Calculated properties

compound  symmetry  system  functional  remark  result  expt.
HfSeTe  -  sheet, +3% biaxial strain in its plane  GGA-PBEsol  doubtful  ionization potential (IP) 4.80 eV  -
HfZr2N3  C2/m  C2/m order  GGA-PBEsol  -  formation enthalpy -1.98 eV/atom  -
wurtzite AlP  P63mc  -  BLYP  -  bulk modulus B 75 GPa  AlP (F-43m): bulk modulus 95 GPa
wurtzite GaSb  P6₃mc  -  PET-OMat-S (machine-learned potential)  -  single-crystal elastic constant C44 23.91 GPa; polycrystalline Poisson's ratio ν (Hill average) 0.240; hardness (Vickers, empirical estimate) 4.144 GPa; polycrystalline longitudinal elastic wave velocity vl 3.891 km s⁻¹; shear sound speed (polycrystalline) 2.277 km s⁻¹; Debye temperature from elastic constants 241.8 K  GaSb (F-43m): Poisson's ratio 0.248 (isotropic average of measured elastic constants), microindentation hardness 4.48 GPa, longitudinal speed of sound 4.3 km/s, transverse speed of sound 2.52 km/s, Debye temperature 265 K
Cd₅Co₂Zr₄  P2/m  -  GGA-PBE  -  V/N 20.4 A^3/atom  -
Cu3Au-type SnPt₃  -  2.5 GPa  r²SCAN  -  calculated electronic band gap 0.00 eV  -
Al₃CuCo₃Pt  P4mm  -  PET-OMat-S (machine-learned potential)  -  Hill-averaged shear modulus GH 78.57 GPa; Young's modulus (Voigt–Reuss–Hill average) 205.0 GPa; single-crystal elastic constant C11 230.9 GPa; single-crystal elastic constant C12 144.6 GPa; single-crystal elastic constant C13 150.0 GPa; single-crystal elastic constant C33 223.7 GPa  -
Nb₂O₅  Pmmn  -  GGA-PBEsol  -  V/N 13.9 A^3/atom  Nb2O5 (C2/c): volume 11.91 Å³/atom (diffraction)
PbBaO₃  P6₃/mmc  -  GGA-PBEsol  -  V/N 17.4 A^3/atom  PbBaO3 (C2/m): volume 15.47 Å³/atom (diffraction)
ordered AlSe₀.₈₇₅S₀.₁₂₅  Pm  -  r²SCAN+D3(BJ)  -  directionally averaged hole effective mass (harmonic mean) 0.520 m₀  -
MoW₂N₃  P-6m2  -  GGA-PBE  doubtful: it includes the strain energy of another functional's geometry  formation enthalpy -0.18 eV/atom  -
HgAs₂O₆  P-31m  +2.25% equibiaxial strain in (0001)  PBE+D4  -  elastic strain energy 12.12 meV per atom; mean biaxial stress (tension positive) 7.155 GPa  -
BiSbSe₃  R3m  -  PBE+D3(BJ)  -  min. optical phonon freq. at Γ (imag. as negative) 48.60 cm⁻¹  -
MoSeTe  P-6m2  -  LDA  -  formation enthalpy -0.50 eV/atom  -
ordered Ga₀.₅Al₀.₅N  P3m1  -3.6% equibiaxial strain in (0001)  LAK  -  directionally averaged hole effective mass (harmonic mean) 0.734 m₀  -
AlIn₂YO₆  R3  -  SevenNet-l3i5 (machine-learned potential)  -  bulk modulus B 149 GPa  -
ordered Na₀.₅Li₀.₅S  P-3m1  -  MACE-MPA-0+D3(BJ) (machine-learned potential)  -  formation enthalpy -0.98 eV/atom  -
fcc NbH₂  -  -  GGA-PBE  -  V/N 7.9 A^3/atom  volume 7.92 Å³/atom (diffraction)
Ge₃C  P3m1  4 GPa  LDA  -  near-Fermi-level density of states (DOS, window half-width ≈ 0.2 eV) 0.180 states/eV per atom  -
B₆N₅P  R3  -2.4% equibiaxial strain in (0001)  GGA-PBEsol  -  min. optical phonon freq. at Γ (imag. as negative) 376.4 cm⁻¹; ε∞ (isotropic average) 5.681; mean long-wavelength refractive index 2.383; birefringence Δn (ne − no) 0.088  -
GaS  -  ultrathin sheet, same cell size and shape as GaSe  LDA  -  min. optical phonon freq. at Γ (imag. as negative) 67.14 cm⁻¹  -
Co4Cu3Al7  P3m1  -  r²SCAN  doubtful: it includes the strain energy of another functional's geometry  formation enthalpy -0.06 eV/atom  -
GaAuMn₆C₂  P4/mmm  +0.5% equibiaxial strain in (100)  SevenNet-l3i5 (machine-learned potential)  -  V/N 12.0 A^3/atom  -
Ga₂Pd₂Ce  P4/nmm  -  GGA-PBEsol  -  magnetization M 0.14 μB/atom  -